[MACE-MPA-0 (machine-learned potential)] AuTlTe₂ (space group I4̄m2): atomic volume = 31 Å3/atom
[PBE] Ba₂ZrNbO₆ (space group P4/mmm) (remark: doubtful: it includes the strain energy of another functional's geometry): enthalpy of formation = -3.0 eV per atom
[HSE06@PBE] SnSSe (space group P-3m1): theoretical E_g (direct) = 1.827 eV
[r2SCAN] CoNiGeSi (space group Pmm2), biaxial ε_∥ = -2%, (100) plane: theoretical band gap E_g = 0.0 eV
[PET-OMat-S (machine-learned potential)] Zr₂NbCN₂ (space group P3̄m1) (remark: without LO-TO splitting): highest optical phonon frequency at Γ = 584 1/cm
[WC] LaYNb₂O₈ (space group C2), biaxial ε_∥ = +4.5%, (010) plane: harmonic average of the effective mass of holes over crystal directions = 1.727 m₀
[PBE+D3(BJ)] In₂Ga₂S₃Se (space group P3m1), biaxial ε_∥ = +0.5%, (0001) plane: lattice constant a = 3.784 Å, unit cell dimension c = 15.95 Å, ρ_calc = 4.570 g/cm3, average distance from each atom to its closest neighbor = 2.480 Å, minimum first-shell distance around Ga = 2.399 Å, maximum first-shell bond length around gallium = 2.456 Å
[SevenNet-0 (machine-learned potential)] Sb2FeGaO6 (space group R3): atomic volume = 13 Å3/atom
[PBE] ordered PbSe₀.₅Te₀.₅ (space group P4/mmm), uniaxial [110] strain of +0.75%: energy relative to the unstrained structure = 0.589 meV per atom, uniaxial stress (tension positive) = 0.770 GPa
[MACE-MPA-0 (machine-learned potential)] LaFe₄P₁₂ (space group Im3̄), biaxial ε_∥ = +1.5%, (001) plane: atomic volume = 14 Å3/atom; vs measured: unstrained LaFe4P12 (Im-3): volume = 14.13 Å³/atom (diffraction)
[WC] ordered Hf₀.₅Ti₀.₅O₂ (space group P2₁/c), [001], [010] shear strain component = +4.5%: theoretical E_g (direct) = 2.128 eV
[r2SCAN] ordered Al₀.₂Sc₀.₈N (space group R3̄m), biaxial ε_∥ = +2%, (0001) plane: lattice constant a = 3.188 Å, unit cell dimension c = 37.85 Å, ρ_calc = 4.141 g/cm3, average distance from each atom to its closest neighbor = 2.222 Å, minimum first-shell distance around Al = 2.155 Å, maximum first-shell bond length around aluminum = 2.155 Å